First-principles data

Formula & Space group & Case & Theory & Result & expt. \\
\hline
rock-salt SZr & Fm$\bar{3}$m & - & r2SCAN & total magnetic moment per atom 0.00 μ_B/atom & - \\
Br$_6$Cs$_2$LiSc & P$\bar{3}$m1 & - & HSE06 & calculated smallest direct band-gap energy E$_g$,dir 4.45 eV & - \\
K2SnO2 & P212121 & interstitial H & r2SCAN, against HSE06's band edges & deepest defect transition level, from the nearer of the VBM and CBM 1.33 eV; position of the defect's donor level below E$_{CBM}$ 1.33 eV; acceptor level of interstitial hydrogen above the valence-band maximum 1.85 eV & - \\
CsCl-type OsTi & - & - & PBE & V/N 14.8 A^3/atom & volume 14.61 Å³/atom (diffraction) \\
AsMg$_3$Sb & P3m1 & - & r2SCAN & E$_{form}$ -0.61 eV per atom & - \\
CaSnN2 & R-3m & - & r2SCAN & theoretical density 5.94 g/cm³; energy above the lowest-energy combination of other phases -85 meV atom⁻¹; atomisation energy per atom 4.33 eV per atom & - \\
B$_2$BeC$_2$ & Pmmn & - & r2SCAN+rVV10 & V/N 7.7 A^3/atom & - \\
ThSi2-type Si$_2$Yb & - & (105)-oriented surface & r2SCAN+rVV10 & surface energy per unit area 1.00 J/m² & - \\